Simulation summary

Q: What does GGA-PBEsol give for TaNbO5 (P2/m) (-0.5% biaxial strain in the (010) plane)?
A: The computed smallest direct gap is 1.829 eV.

Q: What does GGA-PBEsol give for RuPtNi2Si4 (Pm)?
A: The density of states within about 0.2 eV of the Fermi level is 0.356 states/eV per atom.

Q: What does GGA-PBEsol give for Hg<sub>6</sub>Si<sub>2</sub>O<sub>7</sub> (#12) (+2% biaxial strain in the (010) plane)?
A: The lattice constant a is 12.08 Å, the lattice constant b is 7.307 Å, the lattice constant c is 6.147 Å, the density is 9.005 g/cm³, the mean distance to the nearest neighbour is 1.869 Å and the shortest distance from Hg to its first shell of neighbours is 2.198 Å.
Measurements on Hg6Si2O7 (C2/m) find a = 11.755, b = 7.678, c = 5.991 Å (single crystal, single-crystal X-ray diffraction, on the paper's own axes). Measurements on unstrained Hg6Si2O7 (edgarbaileyite, C2/m) find a density of 9.4 g/cm³ (directly measured).

Task: estimate the GGA-PBEsol result for L12-ordered Fe<sub>3</sub>Pt.
Answer: density 12.21 g/cm³, mean distance to the nearest neighbour 2.593 Å, lattice constant a 3.667 Å and mean distance from the Fe site to its 12 nearest neighbours 2.593 Å
As measured, Fe3Pt (Pm-3m) has a = 3.73 Å (L1_2, ordered, below 850 C).

Q: What does PET-OMat-S (machine-learned potential) give for CaCu<sub>2</sub>P<sub>2</sub> (#139)?
A: The formation energy is -0.59 eV/atom.

Task: estimate the Tersoff (force field) result for 33R-SiC (#160) (+1% uniaxial strain along [1-100]).
Answer: volume 10.4 Å³/atom
In experiments on unstrained SiC (P3m1), the volume is 10.34 Å³/atom (diffraction).

Task: estimate the PBE+D3(BJ) result for Na<sub>5</sub>PH<sub>2</sub> (#123).
Answer: volume 20.7 Å³/atom

Q: What does GGA-PBEsol give for InAlO<sub>3</sub> (#221) (on the lattice of LaAlO3)?
A: The density of states within about 0.2 eV of the Fermi level is 0.309 states/eV per atom.